Simulation summary

Calculations on Sc5Rh2Ga5 (Immm) with DFT-r2SCAN yield a formation energy of -0.80 eV per atom. Experimentally, GeSb2Te4 (layered tetradymite-like, R-3m) has a formation enthalpy of -79.14 kJ/mol (298 K, silver-saturated, extrapolated from 455-505 K, EMF of galvanic cells). With vdW-DF-cx, we obtain for GeSb2Te4 (R3m) a formation energy of -0.10 eV per atom. Calculations on pyrochlore Bi2Os2O7 with DFT-PBEsol yield a formation energy of -1.11 eV per atom. Calculations on Sr7AgSn8F48 (I4/mmm) with r2SCAN0 yield a formation energy of -3.24 eV per atom. With DFT-r2SCAN, we obtain for CaNiSi3 (Cmmm) a formation energy of -0.49 eV per atom. With DFT-r2SCAN, we obtain for Ti7GeV16O56 (R-3) a formation energy of -2.69 eV per atom. In experiments on La2Sn2O7 (Fd-3m), the formation enthalpy is -3091 kJ/mol (drop solution calorimetry with the oxides' enthalpies). With DFT-r2SCAN, we obtain for La2Sn2O7 (P21/c) a formation energy of -2.62 eV per atom. Experimentally, As2S3 (P21/c) has a formation enthalpy of -88.7 kJ/mol (orpiment, single crystal, 298 K). Calculations on As2S3 (P21/c) with HSE06+D3 yield a formation energy of -0.15 eV per atom. With DFT-HSE06, we obtain for CaSb2O6 (P42/mnm) a formation energy of -1.79 eV per atom. With DFT-r2SCAN, we obtain for Sc4Si2N (Immm) a formation energy of -0.96 eV per atom. With r2SCAN+rVV10, we obtain for Ti3GeO8 (C222) a formation energy of -2.97 eV per atom. Calculations on β-Lu2Si2O7 with DFT-r2SCAN yield a formation energy of -3.47 eV per atom. Calculations on ZnTiN2 (Pna21) with DFT-r2SCAN yield a formation energy of -1.06 eV per atom. Calculations on CaSc4Au5 (P4/mmm) with DFT-r2SCAN yield a formation energy of -0.85 eV per atom. With r2SCAN+rVV10, we obtain for ordered HgTe0.75Se0.25 (P-43m) a formation energy of -0.17 eV per atom. With DFT-HSE06, we obtain for La2CdO4 (Fd-3m) a formation energy of -2.64 eV per atom. Calculations on BaMnTeO6 (P312) with DFT-r2SCAN yield a formation energy of -2.03 eV per atom. With HSEsol, we obtain for Mg2ZnO3 (Cmc21) a formation energy of -2.38 eV per atom. Calculations on ordered Mg0.75Zn0.25Te (I-42m) with r2SCAN+rVV10 yield a formation energy of -0.89 eV per atom. With DFT-r2SCAN, we obtain for CuPt-ordered GaAs0.5P0.5 a formation energy of -0.47 eV per atom. Calculations on Pa15SbN16 (Im-3m) with DFT-PBEsol yield a formation energy of -1.58 eV per atom. With DFT-r2SCAN, we obtain for Zr3CuN (Cmcm) a formation energy of -0.95 eV per atom. Calculations on TaMo3Ga2C2 (P3m1) with DFT-r2SCAN yield a formation energy of -0.23 eV per atom. Calculations on YCI (C2/m) with rev-vdW-DF2 yield a formation energy of -0.95 eV per atom. Calculations on Ti2WRh9 (R3m) with DFT-r2SCAN yield a formation energy of -0.55 eV per atom. With r2SCAN+rVV10, we obtain for BaNi2Zn9 (I41/amd) a formation energy of -0.22 eV per atom. With DFT-PBEsol, we obtain for Sc3O (P6322) a formation energy of -1.52 eV per atom. Calculations on AgZn3InS5 (P1) with r2SCAN+rVV10 yield a formation energy of -0.80 eV per atom. Calculations on Co4GaGe3 (R3) (no spin) with DFT-r2SCAN yield a formation energy of -0.05 eV per atom. With DFT-r2SCAN, we obtain for Zr2Ir (Fd-3m) a formation energy of -0.69 eV per atom. Calculations on Mn5Ga (C2/m) with DFT-r2SCAN yield a formation energy of -0.09 eV per atom. With DFT-r2SCAN, we obtain for Hf4GaC3 (P63/mmc) a formation energy of -0.99 eV per atom.